- W2Mo2Se3Te5 [Cm], at 4 GPa: HSE calculated Eg (direct) 1.353 eV
- Mg3Pb3Cu4In4 [Cm], Cm order with 38% unlike pairs: GGA-PBEsol volume per atom 21 Å3/atom
- ZrPdCuTl [F-43m]: OFR2 calculated E_gap 0.0 eV
- Zr2PtNi3Si4 [P-4m2]: PET-OMat-S (machine-learned potential) lowest zone-center optical phonon frequency (negative if imaginary) 87.97 cm⁻¹
- HfNbGaC [P-6m2]: PET-OMat-S (machine-learned potential) enthalpy of formation -0.7 eV per atom
- Ag3CrH6 [C2/m]: GGA-PBEsol net magnetization 0.3 μB per atom
- Ca2CoNi3 [C2/m], +2.4% uniaxial strain along [010]: HSE12 DOS within ~0.4 eV of EF 0.246 states/eV per atom, spin polarization around the Fermi energy -3.17 %, maximum site-projected spin moment 1.874 μ_B
- TeSe [P1], -0.5% uniaxial strain along [100]: MN15-L calculated Eg (direct) 1.423 eV; vs experiment: unstrained Se0.5Te0.5 (alloy, P3121): optical gap = 0.75 eV (approximate, nominal composition, optical absorption)
- CoIrSi [P6_3/mmc], on the lattice of CoNiSi: GGA-PBEsol average distance from each atom to its closest neighbor 2.297 angstrom, average Ir-site bond length (14 nearest neighbors) 2.525 angstrom
- CsPo [P6_3/mmc]: r²SCAN+SOC (remark: doubtful: it includes the strain energy of another functional's geometry) enthalpy of formation -0.9 eV per atom
- TaCoIr [Pmm2]: MACE-MPA-0 (machine-learned potential) volume per atom 14 Å3/atom
- C5H4O3 [P2_1/c], at 2 GPa: r²SCAN+D4 volume per atom 9 Å3/atom; vs experiment: C5H4O3 (P21/c) at ambient pressure: volume = 10.32 Å³/atom (293 K, diffraction)